First-principles data

- Hf2CSn MAX phase: AM05 (remark: doubtful) DOS near E_F (about ±0.4 eV) 0.351 states/eV per atom
- (11-20)-oriented beta-disodium disulfide surface, 11.2 Å thin film: HSE06@PBE calculated minimum direct energy gap 2.332 eV
- ordered Zr0.5Ti0.5N (Pmmn): PBEsol unit cell dimension a 3.099 angstrom, cell parameter along the b axis 4.415 angstrom, c lattice constant 6.209 angstrom
- (001)-oriented ZnMg2O3 surface (Immm), 4.5 Å thin film: rigid-ion Morse (force field) surface formation energy 2.03 J/m²
- HgCd2S3 (Cmc2_1): PBE mixing enthalpy with respect to P63mc CdS and P63mc HgS 2.879 meV/atom
- BaNCSI (P2_1/m): PBEsol ΔH_f -0.95 eV/atom
- (010)-oriented ordered ZrSi0.5Ge0.5 surface (Pmn2_1), 7.0 Å thin film: optB88-vdW (remark: doubtful: it includes the strain energy of another functional's geometry) surface formation energy 2.14 J/m²
- FeB-type TiSi (Pnma), (001) surface, 9.9 Å film: rev-vdW-DF2 DOS near E_F (about ±0.2 eV) 0.837 states/eV per atom
- (110)-oriented tetragonal germanium(IV) sulfide surface (I-42d), 9.8 Å thin film: MS2 ionisation energy 6.88 eV
- (100)-oriented WNbGe2Si2 surface (C2/m), 4.1 Å thin film: r2SCAN surface formation energy 1.69 J/m²
- ZrTiNTe2, Sb_Zr center in a sheet, 1 out of 7: PBEsol unit cell dimension a 3.357 angstrom, separation of the outermost nuclei along the surface normal 6.625 angstrom, ⟨d⟩ from the doped site to its 3 NNs 2.751 angstrom, relative change in area per atom -0.288 %
- Zn3Hg2S4Se (R3m): PBE+D3(BJ) electron effective mass m* 0.08 m₀
- VMoS3Se (P3m1): PBE+D3(BJ) unit cell dimension a 3.180 angstrom, c lattice constant 11.92 angstrom
- GaAlIn2P4 (Cm): PBEsol volume per atom 22.7 Å³/atom
- HfNi4AsP (Cmmm): r2SCAN mean P–neighbor distance (6 nearest neighbors) 2.238 angstrom
- Rb3NaMg4F12 (Im-3m), neutral Cu interstitial, 40-atom cell: PBE+U+D3 calculated energy gap between occupied and unoccupied states 0.356 eV
- (11-20)-oriented SnPbSSe surface (R3m), 4.3 Å thin film: HSE03 calculated band gap 1.79 eV
- Al3CuPt (P-3m1): PBE unit cell dimension a 4.240 angstrom, c lattice constant 10.13 angstrom
- (100)-oriented ordered InP0.6As0.4 surface (I-4m2), 6.4 Å thin film: PBE surface formation energy 0.56 J/m²
- AuPd6Mg (P4/mmm), Ag_Pd center (next to 4 Au and 8 Pd), 1 out of 24: PBEsol DOS near E_F (about ±0.4 eV) 0.844 states/eV per atom
- ZnGeAs2, (110) film, about 8 Å thick, with P for the outermost As: HSE06 calculated minimum direct energy gap 1.531 eV
- Al2IrMg (Fm-3m), Cu_Mg center, 1 out of 8: LDA DOS near E_F (about ±0.4 eV) 0.263 states/eV per atom
- IrSrO3 (Cmcm), V_Ir^{0} center, 30-atom supercell, elemental reference states: r2SCAN+rVV10 (remark: doubtful: it includes the strain energy of another functional's geometry) ΔE_f 3.28 eV
- ordered Si0.5Ge0.125Sn0.375 (Cm), Sb_Ge center, 1 out of 4: PBE DOS near E_F (about ±0.4 eV) 0.139 states/eV per atom
- CuInY2 (P4/mmm), V_Cu^{0} center, 32-atom supercell, elemental reference states: MACE-MPA-0 (machine-learned potential) ΔE_f 0.92 eV
- Ge5C3 (P-43m): PBE ΔH_f 0.63 eV/atom
- (11-20)-oriented Zn2CaSb2 surface (P-3m1), 6.6 Å thin film: PBEsol calculated minimum direct energy gap 0.681 eV; vs experiment: bulk Zn2CaSb2 (P-3m1): band gap 0.26 eV (polycrystal, thermal gap from the Seebeck maximum)
- manganese ditelluride (Pa-3): HSEsol largest on-site spin moment 4.181 μ_B; vs experiment: ordered moment 5 μB (cubic, for Mn, 4.2 K)
- (10-10)-oriented wurtzite gallium(III) nitride surface, 13.8 Å thin film: r2SCAN E_vac − E_CBM 3.81 eV; vs experiment: electron affinity 4.06 eV ((10-10) face, scanning tunnelling spectroscopy in vacuum)
- GaIn2As3 (Imm2): PBEsol unit cell dimension a 4.196 angstrom, cell parameter along the b axis 12.62 angstrom, c lattice constant 5.963 angstrom, mass density 5.515 g/cc, nearest-neighbor distance averaged over all atoms 2.521 angstrom, mean In–neighbor distance (4 nearest neighbors) 2.625 angstrom
- ordered GeS0.5Se1.5, 2D slab: PBE+D3(BJ) DOS near E_F (about ±0.4 eV) 0.257 states/eV per atom
- BiCu (P6_3/mmc): PBEsol volume per atom 20.8 Å³/atom